How well do first-principles methods describe EuAg2 (Imma)?

Volume: measured: 24.21 Å³/atom (diffraction); 24.68 Å³/atom (diffraction) | calculated: DFT (r2SCAN) 24.22 Å³/atom